Simulation summary

r2SCAN meta-GGA gives BeO (space group P42/mnm) (no spin) a V/N of 7.1 Å³/atom. In the lab, BeO (P42/mnm) shows a volume of 6.97 Å³/atom (diffraction).
r2SCAN meta-GGA gives AlBaNbO6Sr (space group F-43m) a G of 111 GPa and a tensile modulus of 277 GPa.